DFT results

According to rev-vdW-DF2, an isolated sheet of rhombohedral MnBi$_2$S$_2$Te$_2$ [R3m] (1 monolayer) has a net moment of 0.71 μB per atom.

According to DFT-PBE, wurtzite boron phosphide has a calculated smallest direct gap of 2.785 eV. Experiment gives BP (F-43m) a smallest direct gap of 4.25 eV (film, photo- and electroreflectance).

According to DFT-PBEsol, tetragonal Y$_2$AlIn$_5$ [I4/mmm] (remark: doubtful: it includes the strain energy of another functional's geometry) has an energy of mixing from YAl3 and YIn3 in the Pm-3m structure of 24.65 meV/atom.

According to DFT-PBE, triclinic Fe$_4$Pt$_4$Ni$_3$Pd [P1] has a volume of 13.4 Å³ per atom.